DFT (PBE) gives a 2D sheet of Sb2Se3 (both in-plane lattice constants changed by -1%) an ionization potential (IP) of 5.18 eV.
DFT (PBE) predicts that InGaAl2Se6 in R3 has an enthalpy of formation of -0.59 eV per atom.
MACE-MPA-0 (machine-learned potential) gives TeMoO6 in P4/mbm a lowest q = 0 optical phonon frequency ν_opt (minus sign if imaginary) of -204.4 cm-1.
r2SCAN meta-GGA gives Cs2Ba2Cl3Br3 in Pmm2 a me* of 0.45 m0.
DFT (PBE) predicts that SrHfSb6 in Cm (remark: doubtful) has a longest Hf–X distance (X = first-shell neighbor) of 3.429 angstrom.
LAK predicts that WSnS4 in Imma has a DOS within ~0.4 eV of EF of 0.346 states/eV per atom.
DFT-LDA predicts that Ga2AlP3 in Imm2 (remark: doubtful) has a me* of 0.36 m0.
revPBE gives Hf5Nb3N8 in P2/m (-1.5% uniaxial strain along [100], other dimensions held) a DOS within ~0.4 eV of EF of 0.316 states/eV per atom.
MACE-MPA-0 (machine-learned potential) gives AuGaSe2 in P3m1 an elastic stiffness constant C44 of 6.46 GPa.
DFT (PBE) predicts that BaReH9 in P63/mmc has a V/N of 10.5 Å^3/atom.
MACE-MPA-0 (machine-learned potential) gives Sr2PtO2S2 in I4/mmm an elastic stiffness constant C44 of 16.57 GPa.
DFT (PBEsol) predicts that Sc2AlInN4 in Imma (Imma chemical order, 62% hetero-pairs) has a V/N of 10.9 Å^3/atom.
DFT (PBE) gives SiGe in R-3m (-2% uniaxial strain along [11-20]) a calculated bandgap energy of 0.18 eV. In experiments on Si0.5Ge0.5 (alloy, amorphous), the optical gap is 1.43 eV (film, hydrogenated a-Si,Ge:H, about 50 at.% Ge, magnetron sputtered, Tauc plot).
MACE-MPA-0 (machine-learned potential) gives CrWN2 in Pmm2 (-1% axial strain in the [010] direction) a V/N of 9.0 Å^3/atom.
DFT (PBE) gives Pt2Ni6GeSi7 in Pm (at 5 GPa) a longest Ni–X distance (X = first-shell neighbor) of 2.821 angstrom and a ΔV/V0 of -2.828 %.
DFT (PBE) gives Cs2Li2SiO4 in P-1 ((100)-plane biaxial strain: -3.6%) a unit cell dimension a of 5.723 angstrom, a b of 5.594 angstrom, a c lattice constant of 9.175 angstrom, a ρ of 4.327 g/cm³, an avg. NN distance rNN of 2.007 angstrom and a shortest O–X distance (X in the first shell) of 1.634 angstrom. As measured, Cs2Li2SiO4 (P-1) has a = 5.581 Å (powder, Guinier-Simon X-ray diffraction, on the paper's own axes).
SCAN predicts that Na3YCl6 in Fm-3m (remark: doubtful: it includes the strain energy of another functional's geometry) has a relative total energy (P21/c phase taken as zero) of 158.3 meV per atom.
DFT (PBEsol) predicts that β-Si3N4 ((0001)-plane biaxial strain: -2%) has a harmonic average of the effective mass of holes over crystal directions of 0.949 m0 and an average in-plane stress (tensile positive) of -11.38 GPa.
vdW-DF-cx gives NaAg2 in Fd-3m a calculated bandgap energy of 0.00 eV. Experimentally, NaAg2 (Fd-3m) has a band gap of 0 eV (a metal, no gap).
DFT (PBE) gives NbSiC2 in R3m (+0.75% axial strain in the [1-100] direction) a DOS within ~0.2 eV of EF of 0.448 states/eV per atom and an average electron speed at the Fermi level of 3.498 10⁵ m/s.
PET-OMat-S (machine-learned potential) gives CoNi4Si10 in I4/mmm a V/N of 13.2 Å^3/atom.
DFT (PBEsol) gives zinc-blende BP in F-43m (-4.5% uniaxial strain along [111], other dimensions held) a calculated bandgap energy of 0.58 eV. Experimentally, unstrained BP (F-43m) has a band gap of 2.1 eV.
DFT (PBEsol) gives AlTaO4 in I41md (keeping the VTaO4 lattice) a calculated minimum direct energy gap of 2.616 eV.
PET-OMat-S (machine-learned potential) predicts that CdZnSSe in P3m1 (remark: without LO-TO splitting) has a top zone-centre optical mode of 261 cm-1.
DFT (PBEsol) predicts that Ge2N2O in Cc (-0.5% uniaxial strain along [010]) has a harmonic average of the effective mass of holes over crystal directions of 1.835 m0.
GLLB-SC predicts that W2MoS3Se3 in Cm ((001)-plane biaxial strain: +0.75%) (remark: doubtful: the k-points may have missed a band edge, or a crossing of bands) has a calculated bandgap energy of 1.24 eV.
DFT (PBE) gives MgCd3Te4 in P3m1 (+2% uniaxial strain along [11-20]) a mean transverse strain ε_trans of -0.662 %.
DFT (PBE) predicts that Mg2TiGeO6 in R3 has a harmonic average of the effective mass of holes over crystal directions of 1.646 m0.
DFT (PBEsol) predicts that GeSi3O8 in Cmmm ((001)-plane biaxial strain: +0.8%) has a calculated minimum direct energy gap of 3.756 eV.
r2SCAN meta-GGA gives Cd2SeS in P-4m2 a calculated bandgap energy of 1.25 eV.
DFT (PBEsol) gives InAl5PAs5 in Cm (remark: doubtful) a harmonic average of the effective mass of holes over crystal directions of 0.237 m0.
DFT (PBE) gives CuInTe2 in P3m1 a lowest q = 0 optical phonon frequency ν_opt (minus sign if imaginary) of 28.02 cm-1.